DFT results

Task: estimate the PBE result for LaScO₃ [No. 156].
Answer: calculated bandgap energy 3.6 eV
In the lab, LaScO3 (Pnma) shows a band gap of 6.0 eV (onset of optical conductivity).

Q: What does r2SCAN give for ordered AlAs₀.₇₅P₀.₂₅ [No. 215] (remark: without LO-TO splitting)?
A: The top zone-centre optical mode is 401 cm⁻¹.